{"formula": "SrAlSiH", "sg": "P3m1, No. 156", "xc": "rev-vdW-DF2", "volume per atom [Å3/atom]": 18.9}
{"formula": "CaMg₂Bi₂", "sg": "P-3m1, No. 164", "case": "at a pressure of 1 GPa", "lab value": "CaMg2Bi2 (P-3m1) at ambient pressure: volume 29.76 Å³/atom (diffraction)", "xc": "PET-OMAD-S (machine-learned potential)", "volume per atom [Å3/atom]": 28.7}
{"formula": "ordered Mg₀.₅Zn₀.₅O", "sg": "P4/mmm, No. 123", "xc": "PET-MAD-S 1.6 (machine-learned potential)", "volume per atom [Å3/atom]": 9.5}
{"formula": "TaV₂ Laves phase", "sg": "Fd-3m, No. 227", "case": "+2% isotropic strain within the (001) plane", "lab value": "unstrained TaV2 (Fd-3m): volume 15.29 Å³/atom (diffraction)", "xc": "PBEsol", "volume per atom [Å3/atom]": 14.8}
{"formula": "A15 niobium-three-tin", "sg": "Pm-3n, No. 223", "lab value": "volume 18.42 Å³/atom (diffraction)", "xc": "PBE", "volume per atom [Å3/atom]": 18.7}
{"formula": "Ca3Pb", "sg": "Pm-3m", "xc": "PET-OMAD-S (machine-learned potential)", "volume per atom [Å3/atom]": 31.2}
{"formula": "ScYGaN₃", "sg": "P3m1, No. 156", "xc": "PBE", "volume per atom [Å3/atom]": 11.9}
{"formula": "fluorite-type PtGa2", "sg": "Fm-3m", "case": "-1% biaxial strain in the (110) plane", "lab value": "unstrained PtGa2 (Fm-3m): volume 17.21 Å³/atom (diffraction)", "xc": "PBEsol", "volume per atom [Å3/atom]": 17.2}
{"formula": "ScInN2", "sg": "R-3m", "xc": "optB86b-vdW", "volume per atom [Å3/atom]": 12.1}
{"formula": "WRu₂Al", "sg": "Fm-3m, No. 225", "xc": "LDA", "volume per atom [Å3/atom]": 13.7}
{"formula": "NiCuAl", "sg": "P3m1, No. 156", "xc": "r2SCAN", "volume per atom [Å3/atom]": 12.1}
{"formula": "magnesium carbodiimide (MgCN₂)", "sg": "R-3m, No. 166", "case": "+2.4% isotropic strain within the (0001) plane", "xc": "PBEsol", "volume per atom [Å3/atom]": 11.3}